First-principles data

DFT-r2SCAN predicts that orthorhombic Pb₂Pd₃As (space group Cmc2₁, No. 36) has an average volume per atom of 20.1 Å3/atom. Experimentally, it has a volume of 19.69 Å³/atom (diffraction).